DFT results

wurtzite indium(III) arsenide ((112̄0) in-plane biaxial strain of +2.4%) was studied in LDA (remark: without LO-TO splitting), where its maximum zone-center phonon frequency (no LO-TO splitting) equals 209 cm⁻¹. As measured, InAs (P63mc) has a highest zone-centre phonon of 217.2 cm⁻¹ (nanostructure, 78 K, Raman scattering).